Compound, Space group, Case, Theory, Remark, Result, measured
gallium monoselenide, -, "2D slab, uniaxially strained by +0.5% along a shortest lattice vector", r2SCAN meta-GGA, -, ionization potential 6.04 eV, -
3R-copper indium oxide, -, -, HSEsol, -, theoretical smallest direct gap 2.560 eV, -
chromium thiobromide, -, "2D slab, uniaxial strain of +1.2% in the sheet plane, transverse to the shortest primitive vector", HSE06 hybrid DFT, -, electron affinity 5.40 eV, -
cubic CsLiMoSe4, "F-43m, no. 216", -, r²SCAN0, -, theoretical smallest direct gap 2.762 eV, -
rhombohedral IKSe3, "R3m, no. 160", -, DFT (PBEsol), -, volume 36.5 Å³/atom, -
Y3TaO7, Cmmm, -, DFT (PBE), -, volume 13.7 Å³/atom, Y3TaO7 (C2221): volume 13.17 Å³/atom (diffraction)
anatase titanium(IV) oxide, "I4_1/amd, no. 141", +3% isotropic strain within the (001) plane, DFT (PBE), without LO-TO splitting, highest zone-center phonon 540 cm-1, "unstrained TiO2 (anatase, I41/amd): highest zone-centre phonon 639 cm⁻¹ (powder, Raman)"
Ruddlesden–Popper O10Sr4V3, -, -1% isotropic strain within the (001) plane, DFT (PBE), -, magnetic moment 0.04 μB/atom, -
Cd5Zn5S2Te8, Cm, +2% biaxial strain in the (100) plane, DFT (PBEsol), -, "hole mass (harmonic mean over directions) 0.181 m_e; energy relative to the unstrained cell 6.080 meV/atom; mean in-plane stress, positive in tension 1.640 GPa", -
InGa3S4, P3m1, -, HSE06 hybrid DFT, -, theoretical smallest direct gap 2.201 eV, -
CsCl-type AgLi, -, uniaxially strained by +2% along [110], DFT (PBEsol), -, density 6.300 g/cm³; mean distance to the nearest neighbour 2.686 Å; shortest distance from Ag to its first shell of neighbours 2.686 Å; longest distance from Ag to its first shell of neighbours 2.713 Å; mean transverse strain -0.646 %, "unstrained AgLi (CsCl type, Pm-3m): density 5.99 g/cm³"
tetragonal hafnium titanate, "P4/mmm, no. 123", -, MACE-MPA-0 (machine-learned potential), -, formation energy -3.27 eV/atom, "HfTiO4 (orthorhombic alpha-PbO2 type, disordered, Pbcn): formation enthalpy -2034 kJ/mol (powder, 298 K, oxide-melt solution calorimetry with tabulated oxide enthalpies)"
cubic MgNb3, "Pm-3m, no. 221", -, PET-OMAD-S (machine-learned potential), -, formation energy 0.26 eV/atom, -
α-cristobalite germanium(IV) oxide, -, +1% isotropic strain within the (001) plane, MACE-MPA-0 (machine-learned potential), -, "energy relative to the unstrained cell 0.480 meV/atom; mean in-plane stress, positive in tension 0.478 GPa", -
VNbO4, Cmmm, "+3.6% biaxial strain in the (001) plane, other dimensions held", DFT (PBE), -, density of states within about 0.2 eV of the Fermi level 0.465 states/eV per atom; spin polarisation near the Fermi level 79.10 %; largest spin moment on one atom 1.800 μB, -
orthorhombic La2O5Ti, -, -, r2SCAN meta-GGA, -, volume 15.5 Å³/atom, "volume 15.46 Å³/atom (293 K, diffraction)"
orthorhombic BaO6SrZr2, "Amm2, no. 38", +3% isotropic strain within the (010) plane, HSE06@PBE, -, theoretical band gap 4.84 eV, -
rhombohedral Mg2O6SiSn, "R3, no. 146", -, r2SCAN meta-GGA, -, electron effective mass 0.39 m_e, -
cubic Cd3S4Zn, "P-43m, no. 215", +1.5% shear deformation between [001] and [110], DFT (PBEsol), -, mean distance to the nearest neighbour 2.405 Å; shortest distance from S to its first shell of neighbours 2.336 Å; longest distance from S to its first shell of neighbours 2.519 Å, -
Ru3Co2, P-3m1, -, DFT (PBEsol), doubtful: it includes the strain energy of another functional's geometry, formation energy 0.61 eV/atom, -
LiAgF2, R-3m, -, HSE06@PBE, -, theoretical smallest direct gap 3.899 eV, -
rhombohedral Na2NbO6Ta, "R-3, no. 148", -, HSE06@PBE, -, theoretical band gap 4.10 eV, -
tetragonal barium indium tantalate, "P4/mmm, no. 123", -, DFT (PBE), -, theoretical band gap 0.81 eV, -
orthorhombic FeHSe2, "Pnnm, no. 58", -, PW91, doubtful: it includes the strain energy of another functional's geometry, formation energy -0.06 eV/atom, -